Calculated properties

1. SrZnSn (P63/mmc, No. 194): DFT-r2SCAN (remark: may be too low, without LO-TO splitting) largest phonon frequency in the Brillouin zone 196 cm-1
2. Gd(SO4)(OH) (P21/c): DFT-r2SCAN largest phonon frequency in the Brillouin zone 3681 cm-1, highest zone-center longitudinal optical phonon frequency 3681 cm-1, average phonon frequency ⟨ω⟩ 623 cm-1, TD derived from the average phonon frequency 1195 K, largest frequency gap in the phonon band structure 2408 cm-1, E_ZPE 115.8 meV/atom
3. MgCdS2 (R3m): DFT-r2SCAN largest phonon frequency in the Brillouin zone 395 cm-1, highest zone-center longitudinal optical phonon frequency 395 cm-1, average phonon frequency ⟨ω⟩ 210 cm-1, TD derived from the average phonon frequency 403 K, largest frequency gap in the phonon band structure 11 cm-1, E_ZPE 39.1 meV/atom
4. Sr6YSc(BO3)6 (R-3, No. 148): DFT-r2SCAN largest phonon frequency in the Brillouin zone 1360 cm-1, highest zone-center longitudinal optical phonon frequency 1355 cm-1, average phonon frequency ⟨ω⟩ 470 cm-1, TD derived from the average phonon frequency 901 K, largest frequency gap in the phonon band structure 248 cm-1, E_ZPE 87.4 meV/atom
5. BaI2·2H2O (C2/c, No. 15): DFT-r2SCAN largest phonon frequency in the Brillouin zone 3584 cm-1, highest zone-center longitudinal optical phonon frequency 3584 cm-1, average phonon frequency ⟨ω⟩ 829 cm-1, TD derived from the average phonon frequency 1590 K, largest frequency gap in the phonon band structure 1879 cm-1, E_ZPE 154.1 meV/atom
6. Zn2Sn3O8 (P63mc, No. 186): DFT-r2SCAN largest phonon frequency in the Brillouin zone 671 cm-1, average phonon frequency ⟨ω⟩ 355 cm-1, TD derived from the average phonon frequency 681 K, largest frequency gap in the phonon band structure 18 cm-1, E_ZPE 66.0 meV/atom, cv at 298 K 0.404 J/g·K
7. Ag2InF6 (P21/c, No. 14): DFT-r2SCAN (remark: has imaginary modes; may be too low, without LO-TO splitting) largest phonon frequency in the Brillouin zone 474 cm-1
8. SrSnSi3O9 (P-6c2, No. 188): DFT-r2SCAN largest phonon frequency in the Brillouin zone 1120 cm-1, average phonon frequency ⟨ω⟩ 482 cm-1, TD derived from the average phonon frequency 925 K, largest frequency gap in the phonon band structure 115 cm-1, E_ZPE 89.6 meV/atom, cv at 298 K 0.526 J/g·K
9. LaNiSi2 (Cmcm, No. 63): DFT-r2SCAN largest phonon frequency in the Brillouin zone 359 cm-1, average phonon frequency ⟨ω⟩ 209 cm-1, TD derived from the average phonon frequency 401 K, largest frequency gap in the phonon band structure 13 cm-1, E_ZPE 38.9 meV/atom, cv at 298 K 0.358 J/g·K; vs measured: Debye temperature 451 K (calorimetric, low-temperature heat capacity)
10. UBr2Cl2 (C2/m): r2SCAN+rVV10 largest phonon frequency in the Brillouin zone 287 cm-1, highest zone-center longitudinal optical phonon frequency 279 cm-1, average phonon frequency ⟨ω⟩ 130 cm-1, TD derived from the average phonon frequency 249 K, largest frequency gap in the phonon band structure 19 cm-1, E_ZPE 24.1 meV/atom
11. ordered Ge0.75Si0.25 (P-4m2, No. 115): DFT-r2SCAN largest phonon frequency in the Brillouin zone 404 cm-1, average phonon frequency ⟨ω⟩ 227 cm-1, TD derived from the average phonon frequency 435 K, largest frequency gap in the phonon band structure 66 cm-1, E_ZPE 42.2 meV/atom, cv at 298 K 0.361 J/g·K
12. CuAl2O4 spinel: DFT-r2SCAN (remark: has imaginary modes; may be too low, without LO-TO splitting) largest phonon frequency in the Brillouin zone 772 cm-1
13. EuCO3 (Pnma): DFT-r2SCAN largest phonon frequency in the Brillouin zone 1548 cm-1, highest zone-center longitudinal optical phonon frequency 1548 cm-1, average phonon frequency ⟨ω⟩ 510 cm-1, TD derived from the average phonon frequency 978 K, largest frequency gap in the phonon band structure 412 cm-1, E_ZPE 94.8 meV/atom
14. CaMg30VO32 (P4/mmm, No. 123): r2SCAN+U largest phonon frequency in the Brillouin zone 717 cm-1, highest zone-center longitudinal optical phonon frequency 700 cm-1, average phonon frequency ⟨ω⟩ 393 cm-1, TD derived from the average phonon frequency 754 K, largest frequency gap in the phonon band structure 8 cm-1, E_ZPE 73.1 meV/atom
15. Ni2FePdO6 (R3, No. 146): r2SCAN+U (remark: may be too low, without LO-TO splitting) largest phonon frequency in the Brillouin zone 604 cm-1
16. HgCdAsBr (Pmma, No. 51): r2SCAN+rVV10 largest phonon frequency in the Brillouin zone 253 cm-1, highest zone-center longitudinal optical phonon frequency 253 cm-1